Formula; Space group; Case; Method; Theoretical band gap [eV]; experimental value
NbMoSe₄; No. 187; -; LAK; 0.00; -
Ge4S5Te3; Pm; -; PBE+D3(BJ); 0.00; -
rhombohedral BaTiO3; R3m; -; RPBE; 2.41; BaTiO3 (P4mm): band gap = 3.25 eV
Cd₂SeTe; No. 156; ε_biax = +3% in the (0001) plane; PBE+D2; 0.23; -
InSc₂N₃; No. 139; ε_biax = -1.5% in the (001) plane; HSE03; 1.31; -
Pt₄MgLi; No. 174; ε_biax = +2.4% in the (0001) plane; PW91; 0.00; -
Al₁₀MoW; No. 149; sheared by +6.75% between the [112̄0] and [11̄00] axes; DFT (r2SCAN); 0.00; -
WSSe; No. 164; -; HSE06@PBE; 1.20; WSSe (P3m1): optical gap = 1.89 eV (film, 1 layer, 4 K, reflectance contrast and photoluminescence)
GaInTe₂; No. 12; -; vdW-DF-cx; 0.00; -
AlGaO₃; No. 8; ε_biax = -1% in the (010) plane; DFT (PBEsol); 3.05; AlGaO3 (alloy, R-3c): band gap = 6.45 eV (film, XPS energy-loss onset)
Pb₄HgPd; No. 97; -1% axial strain in the [001] direction; optB88-vdW; 0.00; -
Pb2HfZrO6; P4/mmm; at 5 GPa; LAK; 3.10; -